Simulation summary

LDA+U run on TmAl3 (Pm-3m) finished: volume = 17.9 Å3/atom
DFT-r2SCAN run on Au4AgIn (Cmmm, no. 65) finished: volume = 18.2 Å3/atom
PET-OMat-S (machine-learned potential) run on Ga2S2Te (I4_1md, no. 109) finished: volume = 27.0 Å3/atom
PET-OMAD-S (machine-learned potential) run on HfZrRh2Pd2Ag2 (Pmmm, no. 47), superlattice with 1/1 periodicity finished: volume = 15.8 Å3/atom
PET-OMAD-S (machine-learned potential) run on InAu2Bi (Amm2) finished: volume = 22.1 Å3/atom
PET-OMat-S (machine-learned potential) run on Pt2Pd2SiGe (P4mm), 1 + 1 superlattice finished: volume = 15.8 Å3/atom
DFT-PBEsol run on Fe2CoNi2Ir7 (Cmm2), 2 + 2 superlattice finished: volume = 12.7 Å3/atom
DFT (LDA) run on HfZrB4 (P6/mmm, no. 191), superlattice with 1/1 periodicity finished: volume = 9.7 Å3/atom
DFT-r2SCAN run on Co2NiPdSi4 (P1, no. 1), superlattice with 2/2 periodicity finished: volume = 11.5 Å3/atom
DFT-r2SCAN run on Heusler FeCo2Si finished: volume = 11.0 Å3/atom
DFT-r2SCAN run on Sc2Ag2Cu2InGa (P-4m2, no. 115), superlattice with 2/2 periodicity finished: volume = 16.9 Å3/atom
MACE-MPA-0 (machine-learned potential) run on HfZrB (P2/m, no. 10), superlattice with 1/1 periodicity finished: volume = 16.6 Å3/atom
SevenNet-0 (machine-learned potential) run on Na2NbCl2Br4 (C2/m, no. 12) finished: volume = 31.5 Å3/atom
DFT-HSE06 run on ZrTaC2 (R-3m, no. 166), superlattice with 1/1 periodicity finished: volume = 11.8 Å3/atom
DFT-PBEsol run on InTe (P63/mmc) finished: volume = 29.6 Å3/atom [measured: InTe (Fm-3m): volume = 29.22 Å³/atom (diffraction)]
DFT-r2SCAN run on Cu3Ag3Al2 (Pmm2, no. 25), superlattice with 1/1 periodicity finished: volume = 14.5 Å3/atom